## Sc<sub>3</sub>ZnAl<sub>3</sub>Ge<sub>2</sub> [P-62m, #189]
LDA results
volume: 16.6 Å³/atom

## Sr<sub>2</sub>SiGeO<sub>6</sub> [P2<sub>1</sub>, #4]
MS0 results
remark: doubtful: it includes the strain energy of another functional's geometry
ΔH<sub>f</sub>: -2.80 eV per atom

## Ag [R-3m, #166]
HSE06 results
D(E) averaged from about 0.2 eV below to about 0.2 eV above E<sub>F</sub>: 0.242 states/eV per atom

## L12 Pt<sub>3</sub>Sn [Pm-3m, #221]
WC results
theoretical electronic band gap: 0.00 eV

## brownmillerite Sr<sub>2</sub>In<sub>2</sub>O<sub>5</sub>
r²SCAN results
volume: 15.6 Å³/atom
observed: volume = 15.46 Å³/atom (diffraction)

## Y<sub>3</sub>LuB<sub>4</sub> [Cm, #8], (001) in-plane biaxial strain of +1.6%, no out-of-plane cell relaxation
MACE-MPA-0 (machine-learned potential) results
energy relative to the unstrained structure: 6.614 meV per atom
mean in-plane stress σ<sub>∥</sub> (positive = tensile): 3.553 GPa

## Ti<sub>4</sub>GaSn [P-6m2, #187]
HSE06 results
ΔH<sub>f</sub>: -0.40 eV per atom

## CdSO4 [Cmcm]
r²SCAN results
theoretical lowest direct band-gap energy E<sub>dir</sub>: 4.122 eV

## Ba<sub>2</sub>CaWO<sub>6</sub> [C2/m, #12]
PBEsol results
ε(0): 27.9

## Sn6O [P-31m]
r²SCAN results
lowest zone-center optical phonon frequency (negative if imaginary): -163.5 cm-1

## LaRh<sub>2</sub>Si<sub>2</sub>N [I4/mmm, #139], (100) in-plane biaxial strain of +4.5%, no out-of-plane cell relaxation
r²SCAN results
D(E) averaged from about 0.2 eV below to about 0.2 eV above E<sub>F</sub>: 0.375 states/eV per atom
energy relative to the unstrained structure: 74.90 meV per atom
mean in-plane stress σ<sub>∥</sub> (positive = tensile): 15.13 GPa

## BeZnSTe [R3m]
LDA results
volume: 20.2 Å³/atom

## anti-Ruddlesden-Popper Ca4Sb2O [I4/mmm]
PBEsol results
second-order elastic constant C<sub>33</sub>: 94.96 GPa
second-order elastic constant C<sub>44</sub>: 28.15 GPa
ν (Hill average): 0.231
speed of sound (longitudinal, polycrystalline): 5.005 km s⁻¹
aggregate shear-wave velocity V<sub>S</sub>: 2.958 km s⁻¹
Debye temperature (elastic): 334.1 K

## Pt<sub>3</sub>Cd<sub>2</sub>Cu [P-3m1, #164], constrained to the Pt<sub>3</sub>Ag<sub>2</sub>Cu lattice
OFR2 results
D(E) averaged from about 0.2 eV below to about 0.2 eV above E<sub>F</sub>: 0.497 states/eV per atom

## BaPdZnIn [R3m]
r²SCAN-L results
D(E) averaged from about 0.2 eV below to about 0.2 eV above E<sub>F</sub>: 0.514 states/eV per atom
⟨v<sub>F</sub>⟩: 4.865 10⁵ m/s

## Nb<sub>2</sub>Mo<sub>3</sub> [R-3m, #166], 4 GPa
r²SCAN results
lowest zone-center optical phonon frequency (negative if imaginary): 204.8 cm-1

## TiHg [Pmma, #51], constrained to the TiAu lattice
PBEsol results
remark: without LO-TO splitting
highest-frequency Γ mode without LO–TO splitting: 269 cm-1

## Rb<sub>2</sub>YScS<sub>4</sub> [P2/m, #10]
PBEsol results
aggregate shear-wave velocity V<sub>S</sub>: 2.903 km s⁻¹
Debye temperature (elastic): 328.0 K

## Ir<sub>3</sub>Ru [Pm-3m, #221]
r²SCAN results
remark: doubtful
⟨v<sub>F</sub>⟩: 6.657 10⁵ m/s

## SrCdSn2O6 [R3]
PBEsol results
ε(0): 11.8

## Au2CuSn [R3m]
PBEsol results
volume: 18.5 Å³/atom

## CaAg<sub>2</sub>SeTe [P3m1, #156]
HSE06 results
theoretical electronic band gap: 1.23 eV

## Cr<sub>2</sub>FeAl [Pmmm, #47], (001) biaxial strain, ε = +2.4%
SCAN+rVV10 results
remark: doubtful
theoretical electronic band gap: 0.00 eV

## Nb5Cr [Cmmm], at 20 GPa
r²SCAN+rVV10 results
D(E) averaged from about 0.2 eV below to about 0.2 eV above E<sub>F</sub>: 1.097 states/eV per atom